Computed values

At the DFT (PBEsol) level, SrAu<sub>3</sub>Ni<sub>2</sub> in P6/mmm shows an electronic DOS in a window of about ±0.2 eV centered on the Fermi energy of 0.611 states/eV per atom, a spin polarisation near the Fermi level of -15.00 %, a G<sub>Hill</sub> of 52.05 GPa, an E<sub>Hill</sub> of 137.1 GPa, an elastic tensor component C<sub>11</sub> of 177.5 GPa and an elastic tensor component C<sub>12</sub> of 88.49 GPa.
At the MS0 level, YAuTe<sub>2</sub> in R-3m shows an electronic DOS in a window of about ±0.2 eV centered on the Fermi energy of 0.045 states/eV per atom.
At the hybrid DFT (HSE06) level, Sc5PtAu4 in P4/mmm shows an electronic DOS in a window of about ±0.2 eV centered on the Fermi energy of 0.439 states/eV per atom.
According to DFT (PBEsol), ZrTi<sub>5</sub>Ga<sub>2</sub>O<sub>2</sub> in Amm2 has an electronic DOS in a window of about ±0.2 eV centered on the Fermi energy of 0.604 states/eV per atom, a G<sub>Hill</sub> of 77.59 GPa, an E<sub>Hill</sub> of 200.7 GPa, an isotropic Poisson ratio (VRH) of 0.294, a polycrystalline P-wave velocity of 6.613 km/s and a transverse wave speed c<sub>T</sub> in a polycrystalline solid of 3.574 km/s.
According to vdW-DF-cx, Ti<sub>6</sub>RuTeSe in P-6 (at the lattice parameters of Zr<sub>6</sub>RuTeSe) has an electronic DOS in a window of about ±0.2 eV centered on the Fermi energy of 1.282 states/eV per atom.
According to LAK, RhCo<sub>2</sub>CuAl<sub>4</sub> in R-3m has an electronic DOS in a window of about ±0.2 eV centered on the Fermi energy of 0.659 states/eV per atom.
According to DFT (r2SCAN), UCu2Si2 in P4/nmm (+2% biaxial strain in the (100) plane) has an electronic DOS in a window of about ±0.2 eV centered on the Fermi energy of 0.689 states/eV per atom, a spin polarisation near the Fermi level of 54.67 % and a largest local magnetic moment (spin contribution) of 2.349 Bohr magnetons. In the lab, unstrained UCu2Si2 (I4/mmm) shows an ordered moment of 2 μB (for U, neutron powder diffraction).
At the LAK level, Nb2PtPd3 in Pmm2 shows an electronic DOS in a window of about ±0.2 eV centered on the Fermi energy of 0.585 states/eV per atom.
According to hybrid DFT (HSE06), Ru2PtNiAl4 in P4mm has an electronic DOS in a window of about ±0.2 eV centered on the Fermi energy of 0.237 states/eV per atom, a G<sub>Hill</sub> of 103.8 GPa, an E<sub>Hill</sub> of 266.0 GPa, an elastic tensor component C<sub>11</sub> of 307.8 GPa, an elastic tensor component C<sub>12</sub> of 173.3 GPa and an elastic tensor component C<sub>13</sub> of 118.4 GPa.
According to DFT-LDA, Ta<sub>2</sub>MoOs in Fm-3m (at the lattice parameters of Ta<sub>2</sub>MoFe) has an electronic DOS in a window of about ±0.2 eV centered on the Fermi energy of 0.305 states/eV per atom and a Fermi-surface average of v<sub>F</sub> of 5.162 10⁵ m/s.
According to DFT (PBEsol), Fe<sub>8</sub>Ag in I4/mmm has an electronic DOS in a window of about ±0.2 eV centered on the Fermi energy of 1.035 states/eV per atom, a spin polarisation near the Fermi level of -13.31 % and a largest local magnetic moment (spin contribution) of 2.422 Bohr magnetons.
At the DFT (PBEsol) level, Sc<sub>4</sub>SnSbTe<sub>2</sub> in P2/m shows an electronic DOS in a window of about ±0.2 eV centered on the Fermi energy of 0.344 states/eV per atom.